Simulation summary

Al<sub>3</sub>FeTiZr (R3m, No. 160) by PBEsol → lowest optical-branch frequency at the BZ center (negative for an imaginary mode) 110.6 1/cm
Sn<sub>3</sub>HfO<sub>8</sub> (Pmmm, No. 47) by PBEsol → Debye characteristic temperature from elastic data 506.7 K
B2 RuV (Pm-3m, No. 221), [111] axis strained by +4.5%, remaining dimensions unchanged by r2SCAN → mean nearest-neighbour distance 2.599 Å, shortest Ru nearest-neighbour distance 2.599 Å, distance from Ru to its farthest first-shell neighbor 2.703 Å
Al7As5Sb2 (I-4m2) by GFN1-xTB (tight binding) → volume 22.7 Å^3/atom
FrK2I2Br (Cm), using the FrRb2I2Br cell parameters by mTASK → calculated band gap E<sub>g</sub> 7.78 eV
VSi (P2<sub>1</sub>3, No. 198) by PBEsol+DMFT → long-time d-shell moment in the paramagnet (maximum over sites) 0.156 μ_B, largest instantaneous d-shell moment m<sub>inst</sub> 1.870 μ_B, quasiparticle mass renormalisation 1.244
antiperovskite SnSr<sub>3</sub>O, -2.4% (001) biaxial strain by HSEsol → volume 25.5 Å^3/atom
Nb3W2 (R-3m) by PET-OMAD-S (machine-learned potential) → E<sub>form</sub> -0.03 eV/atom
Ga<sub>6</sub>CuCdCa<sub>2</sub> (C222, No. 21) by r2SCAN → volume 19.5 Å^3/atom
cobalt monosilicide (Pnma, No. 62) by GFN1-xTB (tight binding) (remark: doubtful: it relaxed to a cell whose proportions differ from the given one's by over 8%; without LO-TO splitting) → top zone-centre optical mode 409 1/cm; vs observed: CoSi (B20 cubic, P213): highest zone-centre phonon = 423.4 cm⁻¹ (single crystal, 40 K, inelastic neutron scattering)
AgRh<sub>2</sub>La<sub>2</sub> (P2/m, No. 10) by PET-MAD-S 1.6 (machine-learned potential) → G<sub>Hill</sub> 19.49 GPa, isotropic Young's modulus in the Voigt–Reuss–Hill (VRH) scheme 53.37 GPa, Voigt-Reuss-Hill Poisson ratio ν<sub>VRH</sub> 0.369, isotropic aggregate V<sub>P</sub> 3.340 km/s, isotropic aggregate V<sub>S</sub> 1.520 km/s, Debye characteristic temperature from elastic data 178.6 K
AlNiCo<sub>2</sub> (P4/mmm, No. 123), under 12 GPa pressure by MACE-MPA-0 (machine-learned potential) (remark: doubtful: it relaxed to a cell whose proportions differ from the given one's by over 8%) → lowest optical-branch frequency at the BZ center (negative for an imaginary mode) 173.6 1/cm
SnSi<sub>3</sub>CGe<sub>3</sub> (Pmm2, No. 25) by LDA → volume 19.2 Å^3/atom
BCT-zinc oxide, uniaxial strain ε = +1.6% along [001] by HSE06 → calculated band gap E<sub>g</sub> 2.38 eV; vs observed: unstrained ZnO (wurtzite, P63mc): band gap = 3.37 eV
Cd2Zn3S2Se3 (R3m), +2% biaxial strain in the (11-20) plane by Stillinger-Weber (force field) → volume 24.1 Å^3/atom
HfSb2 (I4/mcm) by HSE06 (remark: without LO-TO splitting) → top zone-centre optical mode 206 1/cm
tetragonal scheelite bismuth vanadate, uniaxial strain ε = +1% along [001] by LDA → strain energy 0.500 meV/atom, uniaxial stress (tension positive) 1.267 GPa
VW<sub>3</sub>C<sub>2</sub>Si<sub>2</sub> (P3m1, No. 156) by HSE06 → density of states N(E) averaged over approximately E<sub>F</sub> ± 0.2 eV 0.408 states/eV per atom
Cr<sub>3</sub>Sr<sub>2</sub>As<sub>2</sub>O<sub>2</sub> (I-4m2, No. 119), under 4 GPa pressure by r2SCAN → volume 16.1 Å^3/atom
β′-AlNi<sub>2</sub>Ti by PET-OMat-S (machine-learned potential) (remark: without LO-TO splitting) → top zone-centre optical mode 316 1/cm
Co<sub>3</sub>RuY<sub>2</sub> (R-3m, No. 166), using the Sc<sub>2</sub>RuCo<sub>3</sub> cell parameters by PBEsol+DMFT → long-time d-shell moment in the paramagnet (maximum over sites) 0.334 μ_B, largest instantaneous d-shell moment m<sub>inst</sub> 1.492 μ_B, quasiparticle mass renormalisation 1.502
Al<sub>4</sub>CuCo<sub>3</sub> (P4/mmm, No. 123) by PBEsol → density of states N(E) averaged over approximately E<sub>F</sub> ± 0.2 eV 0.390 states/eV per atom, G<sub>Hill</sub> 107.5 GPa, isotropic Young's modulus in the Voigt–Reuss–Hill (VRH) scheme 267.7 GPa, elastic constant C<sub>11</sub> 288.1 GPa, elastic constant C<sub>12</sub> 119.9 GPa, elastic constant C<sub>13</sub> 128.0 GPa
SnMgCl<sub>6</sub> (R-3, No. 148) by PBEsol → lowest optical-branch frequency at the BZ center (negative for an imaginary mode) 84.83 1/cm, ⟨ε<sub>∞</sub>⟩ 3.835, n<sub>∞</sub> (orientational average) 1.958
Pt<sub>7</sub>CoGe<sub>2</sub> (Cm, No. 8) by SevenNet-0 (machine-learned potential) → lowest optical-branch frequency at the BZ center (negative for an imaginary mode) 21.04 1/cm
TiHf<sub>2</sub>S<sub>2</sub>Se<sub>4</sub> (P-3m1, No. 164) by HSE06+D3(BJ) → calculated smallest valence-to-conduction band gap at the same k-point 0.376 eV
Al<sub>2</sub>Mg<sub>2</sub>S<sub>2</sub>Se<sub>3</sub> (P-3m1, No. 164), [1-100] axis strained by -4.5%, remaining dimensions unchanged by GLLB-SC → calculated smallest valence-to-conduction band gap at the same k-point 3.098 eV
Y2CuZn (P4/mmm) by HSE06 → calculated band gap E<sub>g</sub> 0.00 eV
Al<sub>4</sub>N<sub>3</sub>P (I-42m, No. 121) by LDA → CBM effective mass 0.27 m0
Zn<sub>2</sub>NaKSb<sub>2</sub> (P-3m1, No. 164) by SOGGA → E<sub>form</sub> -0.27 eV/atom
MnPt (Pmma) by r2SCAN → volume 14.8 Å^3/atom; vs observed: MnPt (P4/mmm): volume = 14.66 Å³/atom (diffraction)
CuAgAuPd (I-4m2, No. 119) by HSE06 → calculated band gap E<sub>g</sub> 0.00 eV
ordered Sr<sub>0.5</sub>Ca<sub>0.5</sub>O (P4/mmm, No. 123) by HSE06 → calculated smallest valence-to-conduction band gap at the same k-point 4.893 eV